Computed values

[DFT (LDA)] BNbO₄ (space group #216): calculated minimum direct band gap = 4.603 eV
[DFT (LDA)] RhCdTlCl₆ (space group #149), (10-10) biaxial strain, ε∥ = +1%, ε⊥ = 0: calculated minimum direct band gap = 1.611 eV
[DFT-HSE06] NiYB₂ (space group #38): V/N = 13.6 Å3/atom
[DFT-r2SCAN] Mo₂CSi (space group #194), in the unit cell of Ti₂CSi: calculated band gap = 0.00 eV
[MACE-MPA-0 (machine-learned potential)] AlGaZn₂ (space group #12), at p = 16 GPa: V/N = 14.0 Å3/atom
[DFT-r2SCAN] Zn₇CdSe₂Te₆ (space group #25), -0.8% biaxial strain parallel to (010): strain-induced change in total energy = 1.084 meV atom⁻¹, avg. in-plane stress (+ = tension) = -0.785 GPa
[DFT-r2SCAN] Sc2O2S (space group P63/mmc): calculated minimum direct band gap = 3.149 eV
[r²SCAN+rVV10] VAg₂KO₄ (space group #121) (remark: doubtful: it relaxed to a cell whose proportions differ from the given one's by over 8%): V/N = 14.8 Å3/atom
[rev-vdW-DF2] Ba2Cu2In (space group Immm): calculated band gap = 0.00 eV
[LDA (VWN)] AgCu₅ (space group #10): near-Fermi-level density of states (DOS, window half-width ≈ 0.4 eV) = 0.308 states/eV per atom
[DFT-r2SCAN] In₃B₃As₂Sb₄ (space group #156): calculated band gap = 0.00 eV
[HSE12] Au₅Ge (space group #2): calculated band gap = 0.00 eV
[BLYP] Pb₂RuSrO₆ (space group #148): V/N = 15.9 Å3/atom
[r²SCAN+rVV10] Pt₃Mn (space group #221), in the unit cell of MnFe₃: near-Fermi-level density of states (DOS, window half-width ≈ 0.2 eV) = 0.557 states/eV per atom, avg. Fermi velocity vF = 5.387 10⁵ m/s, DOS spin polarization near EF = 28.89 %, maximum spin magnetic moment on a single atom = 3.816 μB [measured: unstrained Pt3Mn (Pm-3m): ordered moment 3.6 μB (for Mn, 77 K, neutron diffraction with magnetization)]
[DFT-PBEsol] Cu₂SrGe (space group #166), in the unit cell of SrCu₂Sn: near-Fermi-level density of states (DOS, window half-width ≈ 0.2 eV) = 0.276 states/eV per atom, avg. Fermi velocity vF = 6.702 10⁵ m/s, Drude plasma energy ħω_p averaged over directions = 4.135 eV, ħω_p,ab = 4.661 eV, ωp ∥ c = 2.800 eV, orientation-averaged ρλ product = 21.52 10⁻¹⁶ Ω m²
[DFT (LDA)] CaTiN2 (space group I-42d): calculated band gap = 2.57 eV
[DFT-r2SCAN] InTl₃K₂Br₆ (space group #5) (remark: doubtful): CBM effective mass = 0.48 m0
[DFT-PBEsol] PdLiKCl₆ (space group #149), -0.8% biaxial strain parallel to (11-20): lowest q = 0 optical phonon frequency ν_opt (minus sign if imaginary) = 36.82 cm⁻¹, ⟨ε∞⟩ = 3.615, polarization-averaged long-wavelength refractive index = 1.901
[DFT-PBEsol] palladium (Pd) (space group #166): ρ(300 K) = 14.3 μΩ·cm [measured: Pd (Fm-3m): resistivity 10.7 μΩ cm (291 K, conductivity)]
[PET-MAD-S 1.6 (machine-learned potential)] NbYP₂ (space group #166): Voigt–Reuss–Hill shear modulus = 59.86 GPa, Young's modulus (Voigt–Reuss–Hill average) = 154.1 GPa, elastic tensor component C11 = 201.7 GPa, elastic tensor component C12 = 66.02 GPa, elastic tensor component C13 = 96.55 GPa, elastic tensor component C33 = 166.0 GPa
[DFT-HSE06] Zn3HgSSe2Te (space group Pmm2): calculated band gap = 1.35 eV
[PET-OMat-S (machine-learned potential)] AgScSeTe (space group #166): E_form = -0.89 eV per atom
[PET-OMAD-S (machine-learned potential)] Mo₃Ta₂Nb (space group #38) (remark: without LO-TO splitting): maximum zone-center phonon frequency (no LO-TO splitting) = 239 cm⁻¹
[rMS-RPBEl] In₃NPAs (space group #156), at p = 4 GPa: calculated band gap = 0.00 eV
[HISS] silicon(IV) sulfide (SiS₂) (space group #33), (001) biaxial strain, ε∥ = +1.5%, ε⊥ = 0: calculated band gap = 4.75 eV
[SevenNet-l3i5 (machine-learned potential)] Sn₈PtIr₃ (space group #221): Voigt–Reuss–Hill shear modulus = 16.52 GPa, Young's modulus (Voigt–Reuss–Hill average) = 47.05 GPa, elastic tensor component C11 = 133.4 GPa, elastic tensor component C12 = 87.97 GPa, elastic tensor component C44 = 13.33 GPa, Poisson's ratio (Voigt–Reuss–Hill average) = 0.424
[DFT-PBEsol] CoNi (space group #221): net magnetic moment μ = 1.18 μB per atom [measured: Co0.5Ni0.5 (alloy, fcc, Fm-3m): saturation moment per atom 1.173 μB (298 K)]
[DFT-PBEsol] AlAsO4 (space group F-43m): lowest q = 0 optical phonon frequency ν_opt (minus sign if imaginary) = -114.9 cm⁻¹, ⟨ε∞⟩ = 2.130, polarization-averaged long-wavelength refractive index = 1.459, refractive index difference ne − no = 0.000 [measured: AlAsO4 (trigonal, P3121): refractive index 1.596 (at 589.6 nm)]
[TASK] Al2Si2O7 (space group C2/m) (remark: doubtful): mh* (harmonic average over directions) = 2.056 m0
[SevenNet-0 (machine-learned potential)] BaSbO₃ (space group #148), -2.25% biaxial strain parallel to (11-20): strain-induced change in total energy = 9.512 meV atom⁻¹, avg. in-plane stress (+ = tension) = -4.410 GPa
[DFT-r2SCAN] Rb2MgGeTe4 (space group I-42m), +0.8% biaxial strain in the (100) plane (remark: doubtful): ⟨ε∞⟩ = 5.630, polarization-averaged long-wavelength refractive index = 2.373
[rMS-RPBEl] AgLuSeTe (space group #166): E_form = -0.96 eV per atom